When CdO2Sr (#166) is calculated with SevenNet-l3i5 (machine-learned potential), the Hill-averaged shear modulus GH is 32.25 GPa, the Hill Young's modulus EH is 86.74 GPa, the C11 is 145.7 GPa, the C12 is 77.56 GPa, the C13 is 60.87 GPa and the C33 is 148.4 GPa. We ran PET-OMat-S (machine-learned potential) on BiCu2S3 (#14) and found that its Hill-averaged shear modulus GH is 15.22 GPa and its Hill Young's modulus EH is 41.52 GPa. We ran r2SCAN+D3(BJ) on SSeTi (#164) (on the lattice of HfSSe) and found that its Hill-averaged shear modulus GH is 17.66 GPa, its Hill Young's modulus EH is 38.69 GPa, its C11 is 88.23 GPa, its C12 is 9.53 GPa, its C13 is -1.03 GPa and its C33 is 11.99 GPa. When TaRu2Co3 (P3m1) is calculated with MACE-MPA-0 (machine-learned potential), the Hill-averaged shear modulus GH is 71.31 GPa, the Hill Young's modulus EH is 192.5 GPa, the C11 is 337.4 GPa, the C12 is 182.5 GPa, the C13 is 132.8 GPa and the C33 is 353.1 GPa. In the lab, Co2Hf (Fd-3m) shows a C11 of 256 GPa. We ran DFT-r2SCAN on Co2Hf (#227) (remark: doubtful) and found that its Hill-averaged shear modulus GH is 90.74 GPa, its Hill Young's modulus EH is 233.8 GPa, its C11 is 280.7 GPa, its C12 is 136.0 GPa, its C44 is 105.6 GPa and its VRH Poisson's ratio is 0.288. We ran SevenNet-0 (machine-learned potential) on CHfN2Nb2 (#156) and found that its Hill-averaged shear modulus GH is 96.75 GPa, its Hill Young's modulus EH is 263.1 GPa, its C11 is 422.9 GPa, its C12 is 232.5 GPa, its C13 is 268.7 GPa and its C33 is 429.7 GPa. When OSeTh (#129) is calculated with SevenNet-l3i5 (machine-learned potential), the Hill-averaged shear modulus GH is 47.20 GPa, the Hill Young's modulus EH is 124.4 GPa, the C11 is 203.0 GPa, the C12 is 100.3 GPa, the C13 is 85.18 GPa and the C33 is 120.7 GPa. When Ga4SSe2Te (#156) is calculated with SevenNet-l3i5+D3(BJ) (machine-learned potential), the Hill-averaged shear modulus GH is 10.98 GPa, the Hill Young's modulus EH is 29.21 GPa, the C11 is 62.88 GPa, the C12 is 27.25 GPa, the C13 is 13.14 GPa and the C33 is 38.04 GPa. When Bi2Na (#227) is calculated with SevenNet-0 (machine-learned potential), the Hill-averaged shear modulus GH is 4.48 GPa, the Hill Young's modulus EH is 12.71 GPa, the C11 is 28.73 GPa, the C12 is 24.92 GPa, the C44 is 7.84 GPa and the VRH Poisson's ratio is 0.419. When MnFePtPd9 (P3m1) is calculated with PET-OMat-S (machine-learned potential), the Hill-averaged shear modulus GH is 55.05 GPa, the Hill Young's modulus EH is 147.1 GPa, the C11 is 245.4 GPa, the C12 is 111.9 GPa, the C13 is 94.45 GPa and the C33 is 253.8 GPa. When zincblende CdO is calculated with SevenNet-0 (machine-learned potential), the Hill-averaged shear modulus GH is 17.99 GPa, the Hill Young's modulus EH is 50.53 GPa, the C11 is 99.44 GPa, the C12 is 81.91 GPa and the C44 is 29.01 GPa. When Ru3NiGeSi3 (Pm) is calculated with SevenNet-l3i5 (machine-learned potential), the Hill-averaged shear modulus GH is 66.01 GPa, the Hill Young's modulus EH is 177.5 GPa, the VRH Poisson's ratio is 0.345, the longitudinal acoustic velocity (polycrystalline average) is 5.965 km s⁻¹, the polycrystalline transverse sound velocity is 2.903 km s⁻¹ and the Debye temperature from elastic constants is 405.3 K. In experiments on GaSb (F-43m), the shear modulus is 34.2 GPa (isotropic average of measured elastic constants), the Young's modulus is 88 GPa (zincblende, isotropic polycrystal average), the C11 is 88.5 GPa (cubic, 298 K), the C12 is 40.33 GPa (cubic, single crystal, 298 K) and the C44 is 43.3 GPa (single crystal, 298 K, adiabatic). When zincblende GaSb (#216) is calculated with r2SCAN+D3(BJ), the Hill-averaged shear modulus GH is 32.33 GPa, the Hill Young's modulus EH is 80.96 GPa, the C11 is 85.62 GPa, the C12 is 38.92 GPa and the C44 is 40.19 GPa. When Al2TeSe (Cm) is calculated with PET-OMat-S+D3(BJ) (machine-learned potential), the Hill-averaged shear modulus GH is 16.03 GPa and the Hill Young's modulus EH is 39.84 GPa. We ran DFT-r2SCAN on As3GaIn2 (#156) (on the lattice of In2GaSb3) and found that its Hill-averaged shear modulus GH is 22.40 GPa, its Hill Young's modulus EH is 45.86 GPa, its C11 is 47.64 GPa, its C12 is 2.83 GPa, its C13 is -1.55 GPa and its C33 is 49.72 GPa. When Li9Si4 (P63/mmc) is calculated with MACE-MPA-0 (machine-learned potential), the Hill-averaged shear modulus GH is 27.85 GPa, the Hill Young's modulus EH is 67.75 GPa, the C11 is 82.08 GPa, the C12 is 29.08 GPa, the C13 is 4.58 GPa and the C33 is 118.3 GPa. We ran MACE-MPA-0 (machine-learned potential) on CdO6Sn2Sr (#146) and found that its Hill-averaged shear modulus GH is 44.70 GPa, its Hill Young's modulus EH is 118.8 GPa, its C11 is 215.7 GPa, its C12 is 106.7 GPa, its C13 is 66.03 GPa and its C33 is 155.6 GPa. We ran SevenNet-0+D3(BJ) (machine-learned potential) on Al2AsP (#160) and found that its Hill-averaged shear modulus GH is 32.55 GPa, its Hill Young's modulus EH is 86.86 GPa, its C11 is 134.6 GPa, its C12 is 64.06 GPa, its C13 is 59.11 GPa and its C33 is 152.5 GPa. We ran PET-MAD-S 1.6 (machine-learned potential) on In2Ga2N3Sb (Pm) and found that its Hill-averaged shear modulus GH is 42.90 GPa, its Hill Young's modulus EH is 111.9 GPa, its VRH Poisson's ratio is 0.305, its longitudinal acoustic velocity (polycrystalline average) is 4.763 km s⁻¹, its polycrystalline transverse sound velocity is 2.524 km s⁻¹ and its Debye temperature from elastic constants is 330.4 K. Experimentally, SrFCl (P4/nmm) has a C11 of 93.8 GPa (ultrasonic and Brillouin scattering) and a C12 of 29.6 GPa (ultrasonic and Brillouin scattering). We ran DFT-PBE on matlockite-type SrFCl (P4/nmm) and found that its Hill-averaged shear modulus GH is 22.67 GPa, its Hill Young's modulus EH is 58.59 GPa, its C11 is 81.66 GPa, its C12 is 25.07 GPa and its C13 is 36.43 GPa. When Co3Ni3Cd2C2 (P4mm) is calculated with MACE-MPA-0 (machine-learned potential), the Hill-averaged shear modulus GH is 68.98 GPa, the Hill Young's modulus EH is 182.2 GPa, the energy relative to the Pmmm ordering is -10.40 meV per atom, the VRH Poisson's ratio is 0.321, the longitudinal acoustic velocity (polycrystalline average) is 5.454 km s⁻¹ and the polycrystalline transverse sound velocity is 2.803 km s⁻¹. When HgMgO2 (#156) is calculated with DFT-PBEsol, the Hill-averaged shear modulus GH is 16.38 GPa, the Hill Young's modulus EH is 46.59 GPa, the C11 is 117.1 GPa, the C12 is 75.85 GPa, the C13 is 84.02 GPa and the C33 is 214.4 GPa. We ran MACE-MPA-0 (machine-learned potential) on C4SiSn3 (#38) (Imm2 order) and found that its Hill-averaged shear modulus GH is 61.18 GPa, its Hill Young's modulus EH is 161.9 GPa, its highest phonon frequency at q = 0 for the cell used in the calculation is 618.8 cm^-1 and its energy relative to the P-43m ordering is 36.62 meV per atom. When HgMgSeTe (#160) is calculated with DFT-PBEsol, the Hill-averaged shear modulus GH is 13.63 GPa, the Hill Young's modulus EH is 36.91 GPa, the C11 is 69.37 GPa, the C12 is 35.69 GPa and the C13 is 27.45 GPa. We ran SevenNet-0 (machine-learned potential) on SnCdF4 (R-3m) and found that its Hill-averaged shear modulus GH is 15.95 GPa, its Hill Young's modulus EH is 45.05 GPa, its C11 is 99.59 GPa, its C12 is 72.99 GPa, its C13 is 79.29 GPa and its C33 is 110.7 GPa. When FeRe2CSn (P4/mmm) is calculated with MACE-MPA-0 (machine-learned potential) (remark: not the ground state), the Hill-averaged shear modulus GH is 88.22 GPa, the Hill Young's modulus EH is 242.2 GPa, the C11 is 541.5 GPa, the C12 is 221.4 GPa, the C13 is 243.7 GPa and the C33 is 388.1 GPa. When CuPt-ordered InGaAs2 (R3m) is calculated with PET-OMAD-S (machine-learned potential), the Hill-averaged shear modulus GH is 28.93 GPa, the Hill Young's modulus EH is 74.29 GPa, the energy relative to the P3m1 phase is -2.76 meV per atom, the VRH Poisson's ratio is 0.284, the calculated Vickers hardness (empirical relation) is 4.368 GPa and the longitudinal acoustic velocity (polycrystalline average) is 4.199 km s⁻¹. When Fe (Im-3m) is measured, the shear modulus is 84 GPa (α, bcc), the Young's modulus is 212 GPa (polycrystal, 293 K, flexural resonance), the C44 is 112 GPa (bcc, extrapolated to 0 K), the Poisson's ratio is 0.286 (300 K), the longitudinal speed of sound is 5.85 km/s (plate (bulk) velocity) and the transverse speed of sound is 3200 m/s. When bcc Fe (Im-3m) is calculated with DFT-PBE (remark: doubtful), the Hill-averaged shear modulus GH is 72.12 GPa, the Hill Young's modulus EH is 191.5 GPa, the C44 is 82.24 GPa, the VRH Poisson's ratio is 0.328, the longitudinal acoustic velocity (polycrystalline average) is 5.883 km s⁻¹ and the polycrystalline transverse sound velocity is 2.979 km s⁻¹. When Au (Fm-3m) is measured, the shear modulus is 27 GPa, the Young's modulus is 80 GPa, the C11 is 186 GPa (fcc), the C12 is 157 GPa (fcc) and the C44 is 42 GPa (fcc, 298 K). We ran PET-MAD-S 1.6 (machine-learned potential) on fcc Au and found that its Hill-averaged shear modulus GH is 22.07 GPa, its Hill Young's modulus EH is 62.33 GPa, its C11 is 140.4 GPa, its C12 is 106.7 GPa and its C44 is 26.44 GPa. When Al2ClGa2La3 (#8) is calculated with MACE-MPA-0 (machine-learned potential), the Hill-averaged shear modulus GH is 38.29 GPa and the Hill Young's modulus EH is 93.46 GPa. We ran PET-OMat-S (machine-learned potential) on MnFeNi2 (I-4m2) and found that its Hill-averaged shear modulus GH is 92.60 GPa, its Hill Young's modulus EH is 175.0 GPa, its C11 is 147.9 GPa, its C12 is 49.96 GPa, its C13 is 5.07 GPa and its C33 is 87.97 GPa. When Br3Cl3Cs2Te (#160) is calculated with PET-OMAD-S+D3(BJ) (machine-learned potential), the Hill-averaged shear modulus GH is 8.55 GPa, the Hill Young's modulus EH is 21.78 GPa, the C11 is 28.68 GPa, the C12 is 10.04 GPa, the C13 is 8.96 GPa and the C33 is 31.62 GPa.